r2SCAN gives monoclinic K2FeTiSe4 (P2/c) a formation energy of -1.10 eV atom⁻¹. r2SCAN+U predicts that Pr2Mn2O7 (Fd-3m) (remark: 4f moments left out) has a magnetic moment per atom of 0.55 Bohr magnetons per atom. r2SCAN+U gives rhombohedral NaFe2NbO6 (R3) a mean atomic volume of 11.0 Å³/atom. PBE predicts that cubic CrZn (Pm-3m) has a highest magnetic moment on any atom of 3.06 μB, a net magnetization of 0.00 T, a spin polarization ratio at the Fermi energy (absolute value) of 0.0 % and a FM stabilisation energy against the most favourable competing order of -242 meV per magnetic atom. r2SCAN+rVV10 predicts that Co(SCN)2 (P-1) has a mean atomic volume of 15.1 Å³/atom. In the lab, Co(SCN)2 (C2/m) shows a volume of 16.72 Å³/atom (300 K, diffraction). r2SCAN gives CaZn (Cmcm) a mean atomic volume of 26.1 Å³/atom. r2SCAN+D4 predicts that triclinic Si2(NH3)NH3Cl10 (P1) has a magnetic moment per atom of 0.00 Bohr magnetons per atom. r2SCAN+rVV10 gives BiAuS2 (P3121) a modulus of rigidity of 14.4 GPa and a Young modulus of 37.5 GPa.